Calculated properties

formula  space group  case  functional  remark  result  experiment
ordered GaP0.5As0.5  Pmn2_1  (001)-plane biaxial strain: -1%  LDA+SOC  -  hole eff. mass (directional harmonic avg.) 0.132 m0  -
Cd2HgSTe2  Imm2  +0.8% uniaxial strain along [001]  r2SCAN  -  E(ε) − E(0) 0.113 meV/atom; uniaxial stress (tension positive) 0.209 GPa  -
CuNaO4Sc2  C2/m  -  SevenNet-0 (machine-learned potential)  -  mean atomic volume 12.9 Å^3/atom  -
S2Sb2SnTe2  -  2D sheet, ε_biax = +4% in plane  PBE  -  E(ε) − E(0) 20.32 meV/atom; avg. in-plane σ2D (tension > 0) 3.631 N/m  -
Pd3NiGe2Si2  Pm  +1.5% uniaxial strain along [100], other dimensions held  MACE-MPA-0 (machine-learned potential)  -  E(ε) − E(0) 2.137 meV/atom; uniaxial stress (tension positive) 3.010 GPa  -
B3NP2  Imm2  -  PBEsol  -  mean atomic volume 9.5 Å^3/atom  -
AgNb  Cmmm  -  r2SCAN+rVV10  -  mean atomic volume 17.3 Å^3/atom  -
BaMgO8Si2Sr2  P-3m1  -  rigid-ion Morse (force field)  without LO-TO splitting  ω_max(Γ) 935 cm-1  -
InO6ScY2  R3  -  SevenNet-l3i5+D3(BJ) (machine-learned potential)  -  GH 61.02 GPa; VRH Young's modulus 161.0 GPa; elastic modulus C11 267.6 GPa; elastic modulus C12 143.0 GPa; elastic modulus C13 99.51 GPa; elastic modulus C33 172.3 GPa  -
cristobalite-type BO4P  I-4  (001)-plane biaxial strain: +2.25%  r2SCAN  -  E(ε) − E(0) 2.178 meV/atom; average in-plane stress (tensile positive) 2.004 GPa  -
GeHfN8Si4  Pm  (001)-plane biaxial strain: -2.4%  GFN1-xTB (tight binding)  doubtful  hole eff. mass (directional harmonic avg.) 2.317 m0  -
Bi2CS  Cm  -  SevenNet-l3i5 (machine-learned potential)  doubtful: this method may have relaxed the cell to another structure than the given one  formation energy from the elements 0.61 eV per atom  -
CLiNi3  Pm-3m  -  MACE-MPA-0 (machine-learned potential)  -  vL (polycrystal) 6.452 km s⁻¹; transverse acoustic velocity vT in polycrystalline form 3.271 km s⁻¹; Debye temperature (elastic) 496.9 K  -
Co2F9MnRb3  P6_3/mmc  -  PBE+U  -  magnetic moment 0.73 Bohr magnetons per atom  -
F2HLi  R-3m  (0001)-plane biaxial strain: -2%  PBE  -  lattice strain Δd/d0 of the (0001) planes 0.559 %  -
CSi  P3m1  -  GFN1-xTB (tight binding)  -  mean atomic volume 11.5 Å^3/atom  CSi (R3m): volume 10.35 Å³/atom (diffraction)